formula & space group & case & method & remark & result & observed \\
\hline
Zn4Cd6SeSTe8 & P1 & -1% biaxial strain in the (001) plane & sX-LDA & - & computed E$_{gap}$ 1.32 eV & - \\
C10H12O8 & P-1 & at 1 GPa & HSE06+D3 & - & unit cell dimension a 4.823 angstrom; b lattice parameter 7.071 angstrom; c 8.470 angstrom; ρ$_{calc}$ 1.603 g cm⁻³; average distance from each atom to its closest neighbor 1.166 angstrom; d$_{min}$(C–first shell) 1.082 angstrom & - \\
Co2AlSi2 & P-3m1 & - & HLE17 & - & D(E) averaged from about 0.2 eV below to about 0.2 eV above E$_{F}$ 0.283 states/eV per atom & - \\
orthorhombic NbMoSe$_{4}$ & Pmma & - & GAM & - & D(E) averaged from about 0.4 eV below to about 0.4 eV above E$_{F}$ 0.566 states/eV per atom & - \\
monoclinic MgZn$_{2}$InGaO$_{6}$ & Pm & biaxially strained by +1.5% in the (001) plane, cell otherwise fixed & PBE0@PBE & - & computed minimum vertical band gap 3.356 eV & - \\
hexagonal Re$_{2}$GaC & P$\bar{6}$m2 & - & PET-OMAD-S (machine-learned potential) & - & G$_{VRH}$ 133.0 GPa; isotropic Young's modulus in the Voigt–Reuss–Hill (VRH) scheme 342.7 GPa; total-energy difference E − E_P63/mmc -166.8 meV per atom; VRH Poisson's ratio 0.288; polycrystalline longitudinal elastic wave velocity v$_{l}$ 5.383 km/s; polycrystalline shear wave velocity 2.936 km/s & - \\
triclinic C$_{12}$H$_{4}$F$_{4}$Cl$_{2}$O$_{2}$ & P$\bar{1}$ & - & r²SCAN+D3(BJ) & - & ρ$_{calc}$ 1.833 g cm⁻³; average distance from each atom to its closest neighbor 1.267 angstrom; unit cell dimension a 5.649 angstrom; b lattice parameter 5.708 angstrom; c 9.395 angstrom; average distance from the Cl site to its first coordination shell 1.708 angstrom & - \\
rhombohedral GeGa$_{2}$Te$_{4}$ & R$\bar{3}$m & - & optB88-vdW & - & D(E) averaged from about 0.2 eV below to about 0.2 eV above E$_{F}$ 0.336 states/eV per atom & - \\
tetragonal W$_{5}$Mo$_{4}$ & I4/mmm & +1.5% [110] uniaxial strain & DFT-PBEsol & - & D(E) averaged from about 0.2 eV below to about 0.2 eV above E$_{F}$ 0.520 states/eV per atom; strain energy 4.071 meV per atom; uniaxial normal stress (compression negative) 5.531 GPa & - \\
rhombohedral Rb$_{2}$KAg$_{3}$Sb$_{2}$ & R$\bar{3}$m & under biaxial strain of +1% in the (10$\bar{1}$0) plane & DFT (r2SCAN) & - & strain energy 0.525 meV per atom; mean biaxial stress (tension positive) 0.253 GPa & - \\
Mg3SSeTe & Imm2 & - & DFT-PBEsol & - & ρ$_{calc}$ 3.192 g cm⁻³; average distance from each atom to its closest neighbor 2.559 angstrom; unit cell dimension a 4.273 angstrom; b lattice parameter 4.277 angstrom; c 17.74 angstrom; average distance from the Mg site to its 4 nearest neighbors 2.603 angstrom & - \\
tetragonal CoZn$_{6}$Pd & P4/mmm & under 20 GPa & SCAN & - & D(E) averaged from about 0.2 eV below to about 0.2 eV above E$_{F}$ 0.435 states/eV per atom & - \\
CaY2O4 & Fd-3m & on the lattice of CaLa2O4 & DFT (r2SCAN) & - & computed minimum vertical band gap 4.068 eV & - \\
CsKPdSi2 & P-6m2 & - & DFT-PBEsol & doubtful & harmonic mean of the directional hole effective masses 0.689 m_0 & - \\
FeNi9Cu2 & P4/mmm & - & mTASK & - & D(E) averaged from about 0.4 eV below to about 0.4 eV above E$_{F}$ 0.855 states/eV per atom; degree of spin polarisation around E$_{F}$ -68.60 %; max. atomic spin moment m$_{s}$ 3.310 Bohr magnetons & - \\
tetragonal tungsten bronze K$_{2}$LaNb$_{5}$O$_{15}$ & P4/mbm & biaxially strained by -3.6% in the (001) plane, cell otherwise fixed & DD-PBE0 & - & computed minimum vertical band gap 3.815 eV & - \\
orthorhombic In$_{3}$Al$_{2}$B$_{3}$P$_{8}$ & P222 & biaxially strained by +2% in the (010) plane, cell otherwise fixed & M08-HX & - & computed E$_{gap}$ 3.24 eV & - \\
monoclinic WCr$_{10}$ & C2/m & under biaxial strain of +1% in the (010) plane & hybrid DFT (HSE06) & - & computed E$_{gap}$ 0.00 eV & - \\
tetragonal ZrSnSi$_{2}$O$_{8}$ & I$\bar{4}$ & biaxially strained by +3% in the (001) plane, cell otherwise fixed & DFT-PBEsol & - & electron effective mass 0.42 m_0 & - \\
FeCoMn4 & P21/m & - & DFT (r2SCAN) & doubtful & enthalpy of formation 0.09 eV atom⁻¹ & - \\
PtGe2 & Pnnm & - & CHGNet 0.3.0 (machine-learned potential) & - & cell volume per atom 18.4 Å^3/atom & volume 17.39 Å³/atom (diffraction) \\
orthorhombic PbCd$_{4}$Se$_{5}$ & Imm2 & - & hybrid DFT (HSE06) & - & cell volume per atom 31.0 Å^3/atom & - \\
tetragonal RuNi$_{2}$Pt$_{2}$Pd & P4/mmm & - & SCAN+rVV10 & - & D(E) averaged from about 0.2 eV below to about 0.2 eV above E$_{F}$ 1.050 states/eV per atom; degree of spin polarisation around E$_{F}$ -46.18 %; max. atomic spin moment m$_{s}$ 0.910 Bohr magnetons & - \\
rhombohedral LaPdCuLi & R3m & - & PET-OMat-S (machine-learned potential) & without LO-TO splitting & highest-frequency Γ mode without LO–TO splitting 409 1/cm & - \\
monoclinic Te$_{2}$O$_{2}$SeS & Pm & under biaxial strain of +2% in the (001) plane & HSE06+D3 & - & b lattice parameter 3.664 angstrom; c 7.601 angstrom; ρ$_{calc}$ 5.315 g cm⁻³; average distance from each atom to its closest neighbor 2.121 angstrom; d$_{min}$(S–first shell) 2.501 angstrom; longest S bond length in the first coordination shell 2.501 angstrom & - \\
trigonal Ba$_{3}$Mg$_{4}$Zn$_{2}$Sb$_{6}$ & P31m & -0.8% [11$\bar{2}$0] uniaxial strain & hybrid DFT (HSE06) & - & computed E$_{gap}$ 1.10 eV & - \\
monoclinic Ir$_{2}$Co$_{8}$NiRu & C2 & - & DFT-PBEsol & - & average distance from the Ru site to its 12 nearest neighbors 2.533 angstrom & - \\
monoclinic PdNiCu$_{3}$ & C2/c & - & HSE12 & - & computed E$_{gap}$ 0.00 eV & - \\
orthorhombic ordered GeSe$_{0.5}$Te$_{0.5}$ & Pmn2$_{1}$ & - & rev-vdW-DF2 & doubtful: the gap is so narrow that the bands may be inverted & harmonic mean of the directional hole effective masses 0.237 m_0 & - \\
orthorhombic KInS$_{2}$ & Pna2$_{1}$ & under biaxial strain of -1% in the (100) plane & PET-OMAD-S+D3(BJ) (machine-learned potential) & - & cell volume per atom 25.5 Å^3/atom & unstrained KInS2 (C2/c): volume 27.91 Å³/atom (diffraction) \\
orthorhombic TiNb$_{2}$MoS$_{8}$ & Imm2 & - & r²SCAN+D3(BJ) & - & unit cell dimension a 3.275 angstrom; b lattice parameter 24.25 angstrom; c 5.734 angstrom; ρ$_{calc}$ 4.275 g cm⁻³; average distance from each atom to its closest neighbor 2.436 angstrom; d$_{min}$(Nb–first shell) 2.458 angstrom & - \\
tetragonal WPtNi$_{4}$Si$_{6}$ & P4mm & - & DFT-PBEsol & - & ρ$_{calc}$ 8.751 g cm⁻³; average distance from each atom to its closest neighbor 2.359 angstrom; unit cell dimension a 3.178 angstrom; c 14.69 angstrom; average distance from the W site to its 6 nearest neighbors 2.511 angstrom & - \\